Calculated properties

At the DFT-LDA level, GeBi2Te4 (space group R-3m) shows a formation energy per atom of -0.16 eV per atom. In the lab, it shows a formation enthalpy of -114 kJ/mol.
At the MACE-MPA-0 (machine-learned potential) level, Na2NiSnTe4 (space group I-4) shows a formation energy per atom of -0.42 eV per atom.
At the PET-OMat-S (machine-learned potential) level, Pd2AuCu (space group P4/mmm) (remark: without LO-TO splitting) shows a maximum zone-center phonon frequency (no LO-TO splitting) of 201 cm⁻¹.
At the DFT (PBEsol) level, LaIrP (space group P6_3/mmc) (remark: doubtful: the average over energy may be far from the value at the Fermi level itself, and can even change the other way) shows a near-Fermi-level density of states (DOS, window half-width ≈ 0.2 eV) of 0.836 states/eV per atom.
According to B1WC, K2TlGaSe6 (space group Cm) has a theoretical bandgap energy of 0.83 eV.
At the r²SCAN+SOC level, Au2Cu2SnSb (space group I4mm) (+2% biaxial strain parallel to (001)) shows a near-Fermi-level density of states (DOS, window half-width ≈ 0.2 eV) of 0.276 states/eV per atom.
According to DFT (PBEsol), Ti3VC2N2 (space group Cmmm) (remark: without LO-TO splitting) has a maximum zone-center phonon frequency (no LO-TO splitting) of 712 cm⁻¹.
According to WC, Ca2SnSb2 (space group Immm) has a near-Fermi-level density of states (DOS, window half-width ≈ 0.2 eV) of 0.371 states/eV per atom.
At the vdW-DF-cx level, Ni3InSn2 (space group P6/mmm) (remark: without LO-TO splitting) shows a maximum zone-center phonon frequency (no LO-TO splitting) of 249 cm⁻¹.
At the DFT (PBEsol) level, Pd4CuSi3 (space group P4/mmm) shows a near-Fermi-level density of states (DOS, window half-width ≈ 0.2 eV) of 0.366 states/eV per atom.
According to DD-r²SCANH, Sn2Ge3S2Te3 (space group Cm) (-0.5% uniaxial strain along [100]) has a theoretical bandgap energy of 0.80 eV.
At the DFT (PBEsol) level, LaRuIrGa2 (space group I-4m2) shows a mean atomic volume of 18.4 Å^3/atom.
According to rVV10, HfZrS3Se (space group Pm) (+2% uniaxial strain along [001], other dimensions held) has a lowest optical phonon frequency at Γ (imaginary shown as negative) of 55.58 cm⁻¹.
According to PET-OMat-S (machine-learned potential), Zr3Zn (space group Pm-3m) has a G_VRH of 47.71 GPa, a Young's modulus (Voigt–Reuss–Hill average) of 120.1 GPa, a stiffness matrix element C11 of 128.3 GPa, a stiffness matrix element C12 of 60.44 GPa, a stiffness matrix element C44 of 59.96 GPa and a VRH Poisson's ratio of 0.259.
According to TM, MgV2O6 (space group C2/m) (under 16 GPa) has a mean atomic volume of 9.8 Å^3/atom. In the lab, MgV2O6 (C2/m) at ambient pressure shows a volume of 11.28 Å³/atom (diffraction).
At the HSE06 hybrid DFT level, AgSn4 (space group Ccce) shows a near-Fermi-level density of states (DOS, window half-width ≈ 0.4 eV) of 0.406 states/eV per atom and a maximum phonon frequency at Γ (simulation cell) of 142.8 cm⁻¹.